Computed values

Crystal; Symmetry; System; expt.; Functional; Remark; Result
LaMnZn2; P4/mmm; -; -; PBEsol; -; "cell parameter a 3.197 angstrom; unit-cell edge length c 7.170 angstrom; density ρ 7.357 g/cm3; nearest-neighbor distance averaged over all atoms 2.762 angstrom; distance from lanthanum to the closest atom in its first coordination shell 3.197 angstrom; maximum distance from La to its first-shell neighbors 3.585 angstrom"
HgIn2Mg2Si; Pm; -; -; MACE-MPA-0 (machine-learned potential); -; formation energy 0.02 eV per atom
MoTe8V2W; Pmm2; +0.75% biaxial strain in the (010) plane; -; rev-vdW-DF2; doubtful; electronic density of states near the Fermi level (within about 0.4 eV) 0.538 states/eV per atom
C5GeSi4; P3m1; -; -; r2SCAN; without LO-TO splitting; highest phonon wavenumber at q = 0 (without LO–TO splitting) 932 cm-1
Ni3O4; Fd-3m; +2% biaxial strain in the (001) plane; -; PET-OMat-S (machine-learned potential); -; volume per atom 10.3 A^3/atom
AgAl3Na2O6; C2/m; C2/m order with 67% unlike pairs; -; PBEsol; -; computed band-gap energy 2.09 eV
Nb2O10TaV; Pm; at 1.5 GPa; -; r2SCAN; -; "maximum distance from Ta to its first-shell neighbors 2.135 angstrom; relative change in volume ΔV/V0 -1.322 %"
Al3InO8Zn2; Cm; -3% biaxial strain in the (100) plane; -; PBE; -; "strain energy 22.45 meV atom⁻¹; mean in-plane stress σ∥ (positive = tensile) -11.45 GPa"
Cu2GeTe4Zn; I-42m; -; -; PET-OMat-S (machine-learned potential); -; minimum optical phonon frequency ω_min at the Γ point (imaginary modes negative) 51.21 cm-1
Cl2F4K2W; P4/mmm; -; -; PBE; -; computed band-gap energy 0.00 eV
AlGa2N3; P-3m1; -; -; PBE; -; volume per atom 9.3 A^3/atom
Ge2SeTe; Pmn21; +3.38% shear strain between [001] and [010]; -; LDA; -; computed band-gap energy 0.00 eV
CdPbSSe; P63mc; -2.25% uniaxial strain along [0001], other dimensions held; -; PBE; -; "strain energy 3.524 meV atom⁻¹; uniaxial normal stress (compression negative) -1.615 GPa"
HfO8Ti2Zr; Pmm2; -; -; r2SCAN; -; computed direct gap Eg,dir 2.651 eV
HfMg3O9Sn2; P4/mmm; -; -; SevenNet-l3i5 (machine-learned potential); -; formation energy -1.85 eV per atom
Cu3MgS2Se2; P3m1; -; -; PET-MAD-S 1.6 (machine-learned potential); without LO-TO splitting; highest phonon wavenumber at q = 0 (without LO–TO splitting) 366 cm-1
P4Ta3Ti; Pm-3m; -; -; PBE; -; "density ρ 9.208 g/cm3; nearest-neighbor distance averaged over all atoms 2.526 angstrom; cell parameter a 5.051 angstrom; avg. NN distance at the P site (6 neighbors) 2.526 angstrom"
Mo6SnS8; R-3; +0.8% uniaxial strain along [0001]; unstrained Mo6SnS8 (Chevrel phase, rhombohedral, R-3): band gap = 0 eV (a metal, no gap); LDA; -; computed band-gap energy 0.00 eV
InNO4; P3221; -3% uniaxial strain along [11-20], other dimensions held; -; HSE06@PBE; -; computed band-gap energy 3.45 eV
Al3La2O9Y; P-3m1; -; -; SevenNet-l3i5 (machine-learned potential); -; bulk modulus K 198 GPa
Cl6CrV; -; nanosheet, +0.5% uniaxial strain in its plane, at right angles to a shortest lattice vector; -; r2SCAN; -; valence band maximum below the vacuum level 6.59 eV
CdMnSe2; Cm; +2.25% uniaxial strain along [001], other dimensions held; -; LDA; -; magnetic moment per atom 0.00 Bohr magnetons per atom
InGaTe2; I4/mcm; +2.4% biaxial strain in the (001) plane; -; CHGNet 0.3.0 (machine-learned potential); -; volume per atom 32.7 A^3/atom
Br2F2Sn; Cmmm; -2.4% biaxial strain in the (010) plane; -; rVV10; -; volume per atom 27.1 A^3/atom
magnesium silicon nitride (MgSiN2); P3m1; on the lattice of MgGeN2; unstrained MgSiN2 (wurtzite-type superstructure, orthorhombic, Pna21): band gap = 5.6 eV (powder, X-ray absorption and emission spectroscopy); HSE03; -; computed band-gap energy 2.10 eV
Ba3O9Ti2Zr; P4mm; -; -; AM05; -; computed band-gap energy 1.85 eV
BrClN2Ti2; Pmm2; -1.5% biaxial strain in the (001) plane; -; HSE06; -; computed direct gap Eg,dir 1.627 eV
Se4TiZr; I-4m2; -; -; MS2; -; electronic density of states near the Fermi level (within about 0.2 eV) 0.174 states/eV per atom
sodium iodide (NaI); Fm-3m; +1% biaxial strain in the (111) plane, other dimensions held; unstrained NaI (Fm-3m): band gap = 5.8 eV; AM05; -; computed direct gap Eg,dir 3.575 eV
zirconium dioxide (ZrO2); C2/m; -; -; r2SCAN; doubtful; orientationally averaged effective hole mass (harmonic average) 3.667 m0
AsLaS3; P21/m; -; -; PBE; -; "cell parameter a 5.385 angstrom; b lattice parameter 6.476 angstrom; unit-cell edge length c 6.894 angstrom; density ρ 4.448 g/cm3; nearest-neighbor distance averaged over all atoms 2.398 angstrom; angle β between the conventional lattice vectors a and c 105.7 degrees"
O5SiW; Pmmm; at 8 GPa; -; r2SCAN; -; volume per atom 11.2 A^3/atom